{"formula": "K2Te", "sg": "Fm-3m", "case": "(111) face, 14.3 Å film", "xc": "HSE06@PBE", "ionization potential [eV]": 4.04}
{"formula": "WMo2S4Se2", "sg": "Cm", "case": "sheet, 1 layer", "xc": "LDA", "ionization potential [eV]": 5.88}
{"formula": "SrCuNiAs2", "sg": "I-4m2", "case": "(100) face, 8.3 Å film", "xc": "PBE", "remark": "doubtful: it includes the strain energy of another functional's geometry", "specific surface energy [J m-2]": 0.78}
{"formula": "CdZnO2", "sg": "Cmmm", "xc": "r2SCAN", "shear modulus (VRH average) [GPa]": 20.19, "Young's modulus E in the Hill approximation [GPa]": 57.23, "Voigt-Reuss-Hill Poisson ratio ν_VRH": 0.418, "aggregate compressional wave velocity V_P [km/s]": 4.881, "v_t (polycrystal) [km/s]": 1.836, "elastic-constant Debye temperature T_D [K]": 254.1}
{"formula": "HfNbCN", "sg": "P4/mmm", "xc": "PET-OMat-S (machine-learned potential)", "ΔE_f [eV per atom]": -1.14}
{"formula": "isoferroplatinum (Pt3Fe)", "case": "(111) face, 6.7 Å film", "xc": "vdW-DF-cx", "remark": "not the ground state", "work function Φ [eV]": 5.50}
{"formula": "WMoS3Te", "sg": "P3m1", "case": "S_{i}^{0}, 36-atom cell, from the pure elements", "xc": "PBE+D3(BJ)", "remark": "doubtful: the cells may differ in a second way, such as a distortion that only some of them made, so their differences needn't come from the stated change", "formation energy E_f [eV]": 1.88}
{"formula": "HfWO4", "sg": "Cmmm", "xc": "r2SCAN", "density of states within about 0.2 eV of the Fermi energy [states/eV per atom]": 0.758}
{"formula": "ScTaC2", "sg": "R-3m", "case": "(11-20) face, 9.5 Å film", "xc": "PBE", "remark": "doubtful: it includes the strain energy of another functional's geometry", "specific surface energy [J m-2]": 3.14}
{"formula": "LiFeP", "sg": "P4/nmm", "xc": "LDA", "density of states within about 0.4 eV of the Fermi energy [states/eV per atom]": 0.564}
{"formula": "BaSrZrTiO6", "sg": "I-4", "case": "(100) face, 8.6 Å film", "xc": "PBEsol", "avg. NN distance r_NN [angstrom]": 2.057, "z_max − z_min of the slab's atomic positions [angstrom]": 7.801, "shortest interatomic distance [angstrom]": 1.756}
{"formula": "In2Ga2Se3Te", "sg": "Pm", "xc": "PBEsol+D3(BJ)", "V/N [A^3/atom]": 27.2}
{"formula": "Co2NiCu2Al5", "sg": "P4mm", "xc": "PET-OMat-S (machine-learned potential)", "K_0 [GPa]": 143}
{"formula": "β-Ga2O3", "sg": "C2/m", "case": "(100) surface, 6.0 Å film", "experimental value": "electron affinity 4 eV (single crystal, (100) face, photoemission spectroscopy)", "xc": "revPBE", "E_vac − E_CBM [eV]": 4.53}
{"formula": "Ag2NiSn", "sg": "P4/nmm", "xc": "PBE", "density of states within about 0.4 eV of the Fermi energy [states/eV per atom]": 0.466}
{"formula": "Ag5PS4", "sg": "Cmc21", "xc": "r2SCAN", "computed band-gap energy [eV]": 1.16}